Q: What does DFT-HSE06 give for Pt6Zn2PbSb3 in Pm?
A: The density of states within about 0.4 eV of the Fermi energy is 0.305 states/eV per atom and the energy relative to the composition-weighted average of Pt3ZnSb2 and Pt3ZnPb2 in their Cmcm forms is -0.366 meV atom⁻¹.

Task: estimate the N12-SX result for ordered In0.5Ga0.5P0.75As0.25 in Amm2.
Answer: calculated maximum gap around the Fermi energy 1.592 eV and calculated E_LUMO − E_HOMO 1.592 eV

Q: What does DFT-PBEsol give for As_{Ti} in antiferrodistortive strontium titanium trioxide (1/8 substitution) (remark: doubtful)?
A: The total magnetization of the cell is 0.259 Bohr magnetons and the maximum site-projected spin moment is 0.047 Bohr magnetons.

Task: estimate the DFT-HSE06 result for Ge_{Al} (site 3 of 4) in Ga3Al4As2Sb5 in P1 (1/8 substitution) (remark: doubtful: it includes the strain energy of another functional's geometry).
Answer: ΔE_sub 1.61 eV

Task: estimate the TASK result for Ir_{Ni} in CdI2-type nickel(IV) oxide (1/9 substitution).
Answer: total magnetization of the cell 1 Bohr magnetons and maximum site-projected spin moment 0.641 Bohr magnetons

Task: estimate the DFT-PBEsol result for the (010) surface of W2MoVO8 in Cmm2 (3.4 Å film).
Answer: density of states within about 0.2 eV of the Fermi energy 0.487 states/eV per atom, spin polarization ratio near the Fermi energy 33.28 % and maximum site-projected spin moment 1.466 Bohr magnetons

Task: estimate the r²SCAN+rVV10 result for Zn_{Ga} in sodium hexafluorogallate in R-3 (1/4 substitution).
Answer: ΔE_sub 4.56 eV

Task: estimate the DFT-PBEsol result for the (0001) surface of MgGa2 in P63/mmc (13.6 Å film).
Answer: work function φ 4.47 eV

Task: estimate the DFT-PBEsol result for P_{As} in Sc8As3SeS4 in R-3m (1/6 substitution).
Answer: density of states within about 0.4 eV of the Fermi energy 0.404 states/eV per atom

Q: What does r²SCAN+rVV10 give for the (100) surface of K2PtSb2 in Cmcm (6.9 Å film)?
A: The γ_surf is 0.24 J m⁻².

Task: estimate the DFT-PBEsol result for Ba2WO3F4 in Cc.
Answer: formation energy -3.24 eV atom⁻¹

Task: estimate the PET-OMat-S (machine-learned potential) result for a neutral Y interstitial in RbYIn2I6 in R3 (30-atom cell, from the pure elements).
Answer: ΔE_f 0.29 eV

Task: estimate the DFT-PBEsol result for Pt2Ni5 (100) in C2/m (7.9 Å thick film).
Answer: net spin moment 0.64 Bohr magnetons per atom

Q: What does DFT-PBEsol give for LaPtPdGa2 in Cmme?
A: The density of states within about 0.4 eV of the Fermi energy is 0.587 states/eV per atom.

In the lab, CaMoO4 (tetragonal scheelite, I41/a) shows a band gap of 3.79 eV (powder, UV-vis diffuse reflectance).
Task: estimate the r²SCAN+rVV10 result for calcium molybdenum oxide in I41/amd.
Answer: calculated minimum direct band gap 4.183 eV

In experiments on undoped Bi2Ti4O11 (monoclinic, C2/c), the optical gap is 3.24 eV (powder, UV-Vis diffuse reflectance).
Task: estimate the MS-PBEl result for Zr substituting for Ti (site 2 of 2) in Bi2Ti4O11 in C2/m (1 in 8).
Answer: calculated maximum gap around the Fermi energy 2.575 eV and calculated E_LUMO − E_HOMO 2.575 eV

Q: What does PET-OMAD-S (machine-learned potential) give for Ar_{i} (q = 0) in Ti3N in P6322 (N-rich environment, 24 atoms per supercell)?
A: The ΔE_f is 4.25 eV.

Task: estimate the DFT (LDA) result for hexagonal magnesium diboride.
Answer: density of states within about 0.4 eV of the Fermi energy 0.228 states/eV per atom

Q: What does PET-MAD-S 1.6 (machine-learned potential) give for Y2Pd3Pt3Si in P1?
A: The Hill-averaged shear modulus G_H is 44.74 GPa, the aggregate Young's modulus Y (VRH) is 121.8 GPa, the maximum zone-centre vibrational frequency of the computational cell is 449.3 1/cm, the Poisson's ratio from the Hill-averaged bulk and shear moduli is 0.361, the polycrystalline longitudinal sound velocity is 4.215 km s⁻¹ and the aggregate shear-wave velocity V_S is 1.963 km s⁻¹.

Task: estimate the r²SCAN50 result for BeZnMg6S8 in Amm2.
Answer: calculated electronic band gap 6.99 eV

Q: What does DFT-HSE06 give for Hf2Zr2SiC2 in Cmcm?
A: The formation energy is -0.90 eV atom⁻¹.

Q: What does DFT-PBEsol give for Cr2Hf2C3 (001) in C2/m (9.7 Å thick film)?
A: The net spin moment is 0.21 Bohr magnetons per atom.

Q: What does DFT-r2SCAN give for a neutral N vacancy (next to 6 Nb) in Nb3V2C2N3 in P3m1 (40-atom cell, from the pure elements)?
A: The ΔE_f is 3.47 eV.

Task: estimate the vdW-DF-cx result for Be2GeSiAs3P in P1 (remark: doubtful: it includes the strain energy of another functional's geometry).
Answer: energy relative to the composition-weighted average of Be2GeSiP4 and Be2GeSiAs4 in their I-4 forms 3.517 meV atom⁻¹

Task: estimate the DFT-r2SCAN result for V_{Bi} (q = 0) in Sc6PtBi2 in P31m (27-site supercell, all Δμ = 0 relative to the elemental phases).
Answer: ΔE_f 3.43 eV

Q: What does r²SCAN+rVV10 give for Sc substituting for Ta in TaSi2 in P3112 (1 in 9)?
A: The density of states within about 0.4 eV of the Fermi energy is 0.256 states/eV per atom.

Q: What does SG4 give for Sn_{Pt} in PtIn2 in Fm-3m (12.5% Sn-doped)?
A: The density of states within about 0.4 eV of the Fermi energy is 0.366 states/eV per atom.

Q: What does DFT-HSE06 give for a sheet of TaMoS2Te2 in Pm (thickness of 3 layers)?
A: The density of states within about 0.2 eV of the Fermi energy is 0.366 states/eV per atom.

Task: estimate the r²SCAN+SOC result for the (001) surface of MgY2S3 in I4/mmm (8.2 Å film).
Answer: work function φ 2.00 eV

Q: What does DFT-PBEsol give for rock-salt GaTe in Fm-3m?
A: The density of states within about 0.4 eV of the Fermi energy is 0.399 states/eV per atom.

Task: estimate the DFT (LDA) result for V_{In} (q = 0) in AuInSb in P3m1 (supercell size: 27 atoms).
Answer: density of states within about 0.4 eV of the Fermi energy 0.508 states/eV per atom

Task: estimate the PET-MAD-S 1.6 (machine-learned potential) result for Cu8Se in I4/mmm.
Answer: formation energy 0.05 eV atom⁻¹